First-principles data

r²SCAN predicts that K2Na3B3 (I4/mmm, tetragonal) has a ΔE_f of 0.02 eV/atom. r²SCAN predicts that rhombohedral double perovskite Sr2CrOsO6 has a ΔE_f of -2.44 eV/atom. r²SCAN+rVV10 gives AuSbTe3 (P63/mmc) a ΔE_f of 0.12 eV/atom. r²SCAN predicts that Fe2PdSn (P3m1, trigonal) has a ΔE_f of -0.16 eV/atom. r²SCAN predicts that Mg8GeSi3O16 (P-4m2, tetragonal) has a ΔE_f of -2.91 eV/atom. HSE06+D3 gives InVTe3 (R-3m, rhombohedral) a ΔE_f of -0.53 eV/atom. r²SCAN+rVV10 predicts that Ni2Sb2Se5 (P6_3/mmc, hexagonal) has a ΔE_f of -0.28 eV/atom. r²SCAN gives CuIrO3 (P2/m, monoclinic) a ΔE_f of -0.83 eV/atom. r²SCAN predicts that Rh5Ge3 (Pbam, orthorhombic) has a ΔE_f of -0.47 eV/atom. r²SCAN gives Lu2MgSe4 (Fd-3m) a ΔE_f of -1.93 eV/atom. In the lab, SbTeI (C2/m) shows a formation enthalpy of -55.9 kJ/mol (at 298 K, by electromotive force measurements). r²SCAN+rVV10 predicts that SbTeI (C2/m, monoclinic) has a ΔE_f of -0.26 eV/atom. r²SCAN gives TiAu6 (C2/m, monoclinic) a ΔE_f of -0.16 eV/atom.